Calculated properties

| compound | space group | system | method | remark | result | experimental value |
|---|---|---|---|---|---|---|
| KCd2AlS4 | I-42m | - | AK13 | - | calculated band gap 2.71 eV | - |
| tetragonal CaGeTe2 | #123 | - | LDA | without LO-TO splitting | top optical phonon 213 cm⁻¹ | - |
| hexagonal Al2RhTi | #187 | at the lattice parameters of TiAgAl2 | PET-OMAD-S (machine-learned potential) | - | lowest optical phonon at the zone centre (negative if imaginary) 101.0 cm⁻¹ | - |
| LiInSSe | I212121 | - | SevenNet-0 (machine-learned potential) | - | shear modulus (Hill average) 14.49 GPa; Young's modulus (Hill average) 37.69 GPa; Poisson's ratio (Hill average) 0.300; longitudinal speed of sound in a polycrystal 3.640 km/s; transverse speed of sound in a polycrystal 1.945 km/s; elastic Debye temperature 220.6 K | - |
| CaC2-III | #12 | - | GGA-PBEsol | without LO-TO splitting | top optical phonon 1886 cm⁻¹ | CaC2 (I4/mmm): highest zone-centre phonon 1864 cm⁻¹ (powder, Raman at room temperature) |
| hexagonal PtCu2Ag | #187 | - | mBEEF | - | density of states within about 0.2 eV of the Fermi level 0.331 states/eV per atom; mean Fermi velocity 9.166 10⁵ m/s | - |
| tetragonal AlBAs2 | #115 | +1.5% equibiaxial strain in (001), other strain components zero | r²SCAN | - | lowest optical phonon at the zone centre (negative if imaginary) 88.03 cm⁻¹ | - |
| tetragonal CdAuAgSiS4 | #82 | - | mBJ | - | calculated band gap 1.62 eV | - |
| tetragonal Ti2N2O | #139 | - | GGA-PBEsol | doubtful: two programs disagree under PBEsol | mean linear thermal expansion coefficient at 300 K 1.482 10⁻⁶/K; mean Grüneisen parameter at 300 K 0.377 | - |
| orthorhombic WIr3O8 | #71 | - | GGA-PBEsol | - | calculated band gap 0.00 eV | - |
| tetragonal Bi2MgCaRb2 | #115 | - | r2SCAN+D3(BJ) | doubtful | static permittivity 11.2 | - |
| triclinic Ga2MnS3O | #1 | - | GGA-PBEsol | - | transverse speed of sound in a polycrystal 2.537 km/s; elastic Debye temperature 315.9 K | - |